Simulation summary

crystal & space group & system & measured & theory & remark & top zone-centre optical mode [cm-1] \\
\hline
cerussite (PbCO3) & Pnma & - & highest zone-centre phonon = 1477 cm⁻¹ (298 K, Raman spectroscopy) & PBEsol & without LO-TO splitting & 1476 \\
Zn$_{2}$AgMg & Fm$\bar{3}$m, cubic & at 4 GPa & - & PET-MAD-S 1.6 (machine-learned potential) & without LO-TO splitting & 272 \\